First-principles data

cubic SiP2O7 (space group Pa-3, cubic) / HSEsol / lattice parameter along the a axis 7.636 Å [experiment: a = 7.48 Å (K6_1 type)]
spinel ZnCr2S4 / r²SCAN (remark: the highest polar mode's) / Γ-point TO mode frequency 370 cm^-1
NdIr2 (space group Fd-3m, cubic) / BLYP / formation energy -0.79 eV atom⁻¹ [experiment: formation enthalpy -203 kJ/mol (give or take 0.016, by direct synthesis calorimetry)]
Bi2ZnB2O7 (space group Pba2) / vdW-DF-cx / V/N 12.1 Å3/atom [experiment: volume 12.13 Å³/atom (293 K, diffraction)]
RhSb3 (space group Im-3) / HSE06+D3 / elastic constant C33 229 GPa / elastic constant C44 58.3 GPa / elastic constant C66 58.3 GPa
antifluorite Rb2S (space group Fm-3m, cubic) / r2SCAN0 / calculated band gap 3.77 eV
sulvanite Cu3VS4 (space group P-43m) / DFT-LDA / ω_max(Γ) with LO-TO splitting 465 cm^-1
cementite (Fe3C) (space group Pnma) / optB88-vdW / V/N 9.4 Å3/atom [experiment: volume 9.70 Å³/atom (300 K, diffraction)]
NaCl-type YbAs / SCAN / V/N 23.6 Å3/atom [experiment: volume 23.12 Å³/atom (diffraction)]
Cs2AgBiCl6 double perovskite (space group Fm-3m, cubic) / HSE06+D3 / calculated band gap 2.80 eV [experiment: band gap 2.77 eV (cubic double perovskite, powder, optical absorption)]
Rb2ZrF6 (space group P-3m1) / optB86b-vdW / lattice parameter along the a axis 6.121 Å / unit cell dimension c 4.775 Å [experiment: a = 6.16, c = 4.82 Å (X-ray diffraction)]
beta-NaFeO2 / GGA-PBE (remark: in its own antiferromagnetic order) / magnetization M 0.00 μB/atom [experiment: NaFeO2 (R-3m): saturation moment per atom 1.25 μB (in a saturating field, pulsed-field magnetization to 25 T)]
inverse spinel NiFe2O4 (space group Imma) / r²SCAN / B0 198 GPa [experiment: NiFe2O4 (spinel, Fd-3m): bulk modulus 182.3 GPa]
chalcopyrite ZnGeAs2 (space group I-42d, tetragonal) / GGA-PBEsol / elastic constant C33 104 GPa / elastic constant C44 52.3 GPa / elastic constant C66 51.6 GPa
vacancy-ordered double perovskite Cs2TeBr6 / HSE06+D3 / V/N 34.9 Å3/atom [experiment: volume 35.85 Å³/atom (diffraction)]
M-fergusonite SmNbO4 / BLYP / ε∞ 4.51
fcc Cs / PBE0 / V/N 121.9 Å3/atom [experiment: Cs (Im-3m): volume 111.66 Å³/atom (78 K, diffraction)]
zinc blende CuI / optB88-vdW (remark: without LO-TO splitting) / highest optical phonon frequency at Γ 125 cm^-1 [experiment: highest zone-centre phonon 133.3 cm⁻¹ (zinc blende (gamma), single crystal, 10 K, first-order Raman scattering)]
monoclinic ZnAs2, r2SCAN-optimized structure / LAK / calculated band gap 0.76 eV [experiment: band gap 0.9 eV (298 K)]
CeB6 (space group Pm-3m, cubic) / AM05 / elastic constant C33 503 GPa / elastic constant C44 72.7 GPa / elastic constant C66 72.7 GPa [experiment: C44 81 GPa (CsCl-type)]
η-AuSn4 (space group Ccce, orthorhombic) / PBE+D3 / formation energy -0.09 eV atom⁻¹ [experiment: AuSn4 (phase not stated): formation enthalpy -9.25 kcal/mol (298.15 K)]
hcp Mg (space group P63/mmc) / optB86b-vdW / isotropic shear modulus 17.9 GPa / isotropic modulus of elasticity E 46.1 GPa / aggregate Poisson's ratio 0.286 / elastic constant C11 61.2 GPa / elastic constant C12 27.7 GPa / elastic constant C13 20.7 GPa [experiment: shear modulus 16.5 GPa (298 K), Young's modulus 43.6 GPa, Poisson's ratio 0.29 (hcp, polycrystal), C11 59.5 GPa (hexagonal, single crystal, 298 K), C12 26.2 GPa (hexagonal, single crystal, 293 K, ultrasonic), C13 21.6 GPa (hexagonal, single crystal)]
alpha-Cr2O3 / revPBE+D3 (remark: in its own antiferromagnetic order) / magnetization M 0.00 μB/atom
calcite-type CdCO3 / PBE, Reuss's bound, as under hydrostatic pressure / B0 84 GPa [experiment: bulk modulus 98 GPa (powder, 295 K, X-ray P-V data to 7.3 GPa)]
bixbyite-type Tm2S3 / BEEF-vdW / lattice parameter along the a axis 12.585 Å [experiment: a = 12.449 Å (θ, Mn2O3 type)]
tetragonal EuVO4 (space group I41/amd, tetragonal) / vdW-DF3-opt2 / μ_spin(Eu) 6.00 μ_B
tetragonal CsAuI3 perovskite (space group I4/mmm) / revTPSS / formation energy -0.71 eV atom⁻¹
spinel LiTi2O4 (space group Fd-3m) / revPBE+D3 (remark: without LO-TO splitting) / highest optical phonon frequency at Γ 635 cm^-1 [experiment: LiTi2O4 (Fd-3m): highest zone-centre phonon 625.4 cm⁻¹ (film, 294 K, polarised Raman scattering)]
YAu3 (space group Pmmn, orthorhombic) / r²SCAN / energy of cohesion 4.36 eV atom⁻¹
PtSe2 (space group P-3m1, trigonal) / RPBE (remark: it relaxed far from the starting structure) / formation energy -0.37 eV atom⁻¹
A15 V3Sn / HSEsol / formation energy -0.39 eV atom⁻¹ [experiment: formation enthalpy -66.9 kJ/mol, or -0.173 eV/atom (cubic, 298 K)]
CsErZnTe3 (space group Cmcm, orthorhombic) / GGA-PBE / formation energy -1.10 eV atom⁻¹